Compound  Symmetry  Case  Theory  Remark  Result  expt.
tetragonal PbMg4S3Se2  I4mm, tetragonal  -  PBEsol  -  formation energy -1.2 eV per atom  -
4H-SnS2  P63mc  +2% uniaxial strain along [11-20], other dimensions held  LDA  -  calculated smallest direct gap 1.430 eV  unstrained SnS2 (CdI2 type (C6), P-3m1): smallest direct gap = 2.88 eV (direct transition, optical absorption)
TiCoSi  Pnma  -  PBEsol  -  density of states within about 0.4 eV of the Fermi level 0.766 states/eV per atom  -
cubic Cs2NaAgF6  Fm-3m, cubic  -  LDA (VWN)  -  calculated band gap 0.0 eV  -
tetragonal Cd3Mg2S3Te2  I-4m2, tetragonal  -  r2SCAN  without LO-TO splitting  highest zone-center phonon frequency 328 cm⁻¹  -
monoclinic Ir6Pt  C2/m, monoclinic  -  r2SCAN  -  volume 14 Å³ per atom  -
monoclinic Lu2TaNbO8  P2, monoclinic  -  PBEsol  -  median energy of the optical transitions 8.138 eV  -
tetragonal LiCaBN2  I-4m2, tetragonal  -  r2SCAN  -  elastic constant C33 97.93 GPa; elastic constant C44 4.91 GPa; Poisson's ratio (Hill average) 0.415; longitudinal speed of sound in a polycrystal 6.759 km/s; transverse speed of sound in a polycrystal 2.580 km/s; elastic Debye temperature 344.8 K  -
LaOs2Cd2C  P4/mmm  -  HSE06  -  density of states within about 0.2 eV of the Fermi level 0.490 states/eV per atom; shear modulus (Hill average) 83.66 GPa; Young's modulus (Hill average) 213.4 GPa; elastic constant C11 342.0 GPa; elastic constant C12 97.52 GPa; elastic constant C13 100.4 GPa  -
orthorhombic CN2OSe2  P212121, orthorhombic  -  rev-vdW-DF2  -  calculated smallest direct gap 1.389 eV  -
monoclinic Mg2Hf2Pt4SbAs3  C2, monoclinic  -1.6% biaxial strain in the (001) plane  PBEsol  -  energy relative to the unstrained cell 6.229 meV/atom; mean in-plane stress, positive in tension -3.281 GPa  -
orthorhombic YSc3AlN5  Imm2, orthorhombic  -  r2SCAN  -  onset of strong absorption (10 per μm) 2.022 eV; reflectance at 589 nm 30.02 %; refractive index at 589 nm 3.324; extinction coefficient at 589 nm 0.550; refractive index at 193 nm 2.489; extinction coefficient at 193 nm 1.373  -
cubic Ni4AgSe8  F-43m, cubic  -  r2SCAN  -  density of states within about 0.4 eV of the Fermi level 0.546 states/eV per atom  -
monoclinic CsY5S8  C2/m, monoclinic  -2.4% biaxial strain in the (001) plane  r2SCAN  -  volume 27 Å³ per atom  -
trigonal AuCuBr6  P-3, trigonal  -  PBEsol  -  density of states within about 0.4 eV of the Fermi level 0.835 states/eV per atom; energy relative to the R-3 order 16.21 meV/atom  -
orthorhombic CrB  Cmcm, orthorhombic  +3% shear strain between [001] and [010]  MS-PBEl  -  density of states within about 0.2 eV of the Fermi level 0.597 states/eV per atom; mean Fermi velocity 3.617 10⁵ m/s; energy relative to the unstrained cell 5.308 meV/atom; shear stress 6.867 GPa  -
orthorhombic CO2  Pbcn, orthorhombic  at 0.5 GPa  HSE06+D3  doubtful  hole mass (harmonic mean over directions) 3.093 m_e  -
Co2AuSn  P4/mmm  -1% biaxial strain in the (100) plane  LDA  -  density of states within about 0.2 eV of the Fermi level 0.917 states/eV per atom; mean Fermi velocity 1.971 10⁵ m/s; spin polarisation near the Fermi level -53.26 %; largest spin moment on one atom 0.577 μB; energy relative to the unstrained cell 2.901 meV/atom; mean in-plane stress, positive in tension -3.352 GPa  -
hexagonal BaPdS3  P63/mmc, hexagonal  -  PBEsol+DMFT  -  largest lasting moment of a d shell in the paramagnet 0.031 μB; largest instantaneous moment of a d shell 0.940 μB  -
rhombohedral Pd3NiSn2Sb6  R-3, rhombohedral  +1.5% biaxial strain in the (10-10) plane  PBEsol  -  volume 22 Å³ per atom  -
L10 AuCu  -  -1.5% biaxial strain in the (100) plane  optB88-vdW  -  volume 15 Å³ per atom  unstrained AuCu (P4/mmm): volume = 14.39 Å³/atom (diffraction)
hexagonal W2MoSe6  P-6m2, hexagonal  at 1.5 GPa  rev-vdW-DF2  -  mean electron effective mass 0.52 electron masses  -
triclinic C6H16O14  P-1, triclinic  -  rVV10  -  volume 7 Å³ per atom  volume = 7.50 Å³/atom (295 K, diffraction)
ReIr8  I4/mmm  -  HSE06  -  calculated band gap 0.0 eV  -
rhombohedral Co4Ag  R-3m, rhombohedral  on the lattice of Co4Cu  HSE06  -  net magnetic moment 1.5 μB per atom  -
tetragonal Cu4AgAl5  P4/mmm, tetragonal  +1.2% uniaxial strain along [110]  r2SCAN  doubtful: the cells may differ in a second way, such as a distortion that only some of them made, so their differences needn't come from the stated change  energy relative to the unstrained cell -1.129 meV/atom; uniaxial stress, positive in tension -0.539 GPa  -
hexagonal Ti2Cd  P63/mmc, hexagonal  -  PBEsol  -  net magnetic moment 0.5 μB per atom  -
LuTiZr6  P-6m2  -  MACE-MPA-0 (machine-learned potential)  without LO-TO splitting  highest zone-center phonon frequency 133 cm⁻¹  -
tetragonal KAgGaBO4  I-4, tetragonal  -  SevenNet-l3i5 (machine-learned potential)  -  lowest optical phonon at the zone centre (negative if imaginary) 67.61 cm⁻¹  -
Ba5V5O14  P-3m1  at 4 GPa  PBEsol  -  net magnetic moment 0.2 μB per atom  -
monoclinic Ag2In5  C2/m, monoclinic  -  HISS+SOC  -  density of states within about 0.2 eV of the Fermi level 0.330 states/eV per atom  -
La2FeAlO6  C2/m  +3% biaxial strain in the (001) plane, other dimensions held  r2SCAN  -  net magnetic moment 0.5 μB per atom  -